DFT results

compound, space group, theory, bulk modulus [GPa], experiment
orthorhombic strontium selenogallate (SrGa₂Se₄), Cccm, r2SCAN+rVV10, 36, -
tetragonal zinc silicon phosphide (ZnSiP₂), P4̄m2, r²SCAN, 94, ZnSiP2 (I-42d): bulk modulus = 97.5 GPa (powder)
Tb6ThSe8, C2/m, r²SCAN, 78, -
tetragonal tungsten disilicide, -, r²SCAN, 235, bulk modulus = 222 GPa
tetragonal BaW₄N₅, P4/mmm, r2SCAN+rVV10, 202, -
tetragonal TiHgGa₂, P4/mmm, r²SCAN, 107, -
hexagonal ReIr₃, P6₃/mmc, r²SCAN, 392, -
tetragonal Cu₈NiIn₇Te₁₆, P4̄, r²SCAN, 50, -
monoclinic RbCu₂PaS₄, C2/m, r²SCAN, 31, -
hexagonal thallous sulfide (Tl₂S), P6₃/mmc, r2SCAN+rVV10, 19, -
monoclinic RbF·H₂O, C2/m, r²SCAN, 24, -
rhombohedral Ag₁₂Mo₄O₁₇, R3̄m, r2SCAN+U, 70, -
HgZn3Te4, Pm, r2SCAN+rVV10, 49, -
trigonal Hf₂ZrSe₆, P3̄1m, r2SCAN+D4, 31, -
hexagonal Mo₂GaN, P6₃/mmc, GGA-PBEsol, 238, -
tetragonal ThCoC, P4₂/mmc, r²SCAN, 138, -
Ta2WCo2Au2, I4/mmm, r²SCAN, 198, -
tetragonal Co₅B₂As, I4/mcm, r²SCAN, 220, -
hexagonal ZrAuGa, P6₃mc, r²SCAN, 131, -
trigonal B₃S₄Br, P3₁21, r²SCAN, 3, -
monoclinic K₃VO₃(O₂), Cm, r²SCAN, 36, -
lonsdaleite germanium, -, r²SCAN, 71, "Ge (diamond cubic, Fd-3m): bulk modulus = 77 GPa"
Mg8Ta3NbN12, P1, r²SCAN, 176, -
tetragonal Cr₂CuB₂, I4̄m2, r²SCAN, 213, -
VFe3B4, Pmmn, r²SCAN, 252, -
Sc2GeAs, R-3m, r²SCAN, 85, -
monoclinic LiV₂Mo₂O₈(AsO₄), P2₁/c, r2SCAN+rVV10, 37, -
Sc6PtCu26Al3, P-4m2, r²SCAN, 139, -
monoclinic Cu₄Al₃Te₇, C2, r²SCAN, 56, -
hexagonal WMo₂C₃, P6̄m2, r²SCAN, 377, -
monoclinic SnGe₉, P2₁, r2SCAN+rVV10, 70, -
RhCu3H, P3m1, r²SCAN, 176, -